PET-OMAD-S (machine-learned potential) gives ZrTa4C5 in R-3m a bulk modulus of 288 GPa.
PBEsol+D3(BJ)-ATM gives LiOH in P4/nmm (-0.8% uniaxial strain along [110]) a lowest optical phonon at the zone centre (negative if imaginary) of 280.3 cm⁻¹, a mean electronic relative permittivity of 2.425 and a long-wavelength refractive index (mean over directions) of 1.557. Experiment gives unstrained LiOH (P4/nmm) a refractive index of 1.464 (at 589 nm).